HfZr2TiO8 [Amm2]
functional: DFT-HSE06
calculated lowest direct band-gap energy E_dir: 4.467 eV

Rb2PtS2 [Immm], (001) plane strained biaxially by -3%
functional: optB88-vdW
calculated lowest direct band-gap energy E_dir: 1.884 eV

CaMg2Sb2 [P-3m1], (0001) plane strained biaxially by +0.75%
functional: HSE06@PBE
calculated lowest direct band-gap energy E_dir: 1.819 eV

YAlO3 [R32], uniaxial strain ε = -3% along [0001]
functional: HSE06@PBE
calculated lowest direct band-gap energy E_dir: 5.837 eV

ordered Ge0.75Si0.25O2 [P2/m]
functional: DFT-PBEsol
calculated lowest direct band-gap energy E_dir: 2.205 eV

ordered In0.5Ga0.5N [Cm], uniaxial strain ε = -1.5% along [001]
functional: DFT-PBEsol
calculated lowest direct band-gap energy E_dir: 0.490 eV
lab value: In0.5Ga0.5N (alloy, wurtzite, P63mc): band gap 1.75 eV (film, 295 K, optical absorption)

CdTe
functional: HSE06@PBE
calculated lowest direct band-gap energy E_dir: 1.459 eV
lab value: band gap 1.43 eV (zincblende, 298 K)

MgZnSi2O6 [Pmc21], keeping the MgZnGe2O6 lattice
functional: DFT (LDA)
calculated lowest direct band-gap energy E_dir: 2.822 eV

ordered Ga0.5Al0.5N [P3m1], (0001) plane strained biaxially by +1%
functional: GW (G0W0 from PBE)
calculated lowest direct band-gap energy E_dir: 3.963 eV

BaCdBiF [P4/nmm], uniaxial strain ε = +1% along [001]
functional: PBE0@PBE
calculated lowest direct band-gap energy E_dir: 1.471 eV

ordered Rb0.5Li0.5S [P3m1]
functional: HSE06@PBE
calculated lowest direct band-gap energy E_dir: 2.184 eV

ordered K0.5Li0.5S [P3m1]
functional: GW (G0W0 from PBE)
calculated lowest direct band-gap energy E_dir: 3.128 eV

PbZrO3 [P4mm]
functional: DFT-PBE
calculated lowest direct band-gap energy E_dir: 2.674 eV

WSSe [P-6m2]
functional: HSE06@PBE
calculated lowest direct band-gap energy E_dir: 2.019 eV
lab value: WSSe (alloy, P63/mmc): optical gap 1.77 eV (1 layer, micro-photoluminescence peak)

NaCuO [I4/mmm]
functional: DFT-PBE
calculated lowest direct band-gap energy E_dir: 1.471 eV

ordered Na0.8Li0.2F [I4/mmm], (001) plane strained biaxially by +2%
functional: HSEsol
calculated lowest direct band-gap energy E_dir: 7.929 eV

MgZn3S3Se [P3m1]
functional: DFT-r2SCAN
calculated lowest direct band-gap energy E_dir: 2.412 eV

ZrSiO4 [Cmmm]
functional: HSE06@PBE
calculated lowest direct band-gap energy E_dir: 3.400 eV

BiSbSe3 [Pmc21]
functional: HSE06@PBE
calculated lowest direct band-gap energy E_dir: 1.330 eV

KO3Cl [R3m], keeping the KO3Br lattice
functional: HSE06@PBE
calculated lowest direct band-gap energy E_dir: 6.891 eV
lab value: unstrained KO3Cl (P21/m): band gap 8.0 eV (reflection and photoemission yield spectra)

GeSi5 [C2/m], -1% uniaxial strain along [010]
functional: optB88-vdW
calculated lowest direct band-gap energy E_dir: 0.784 eV

W2MoS3Se3 [Cm]
functional: mBJ
calculated lowest direct band-gap energy E_dir: 1.588 eV

AlBNP [P-6m2], (0001) plane strained biaxially by +2%
functional: PBE+D3(BJ)
calculated lowest direct band-gap energy E_dir: 0.485 eV

BaTiF6 [P2/m]
functional: DFT-HSE06
calculated lowest direct band-gap energy E_dir: 2.904 eV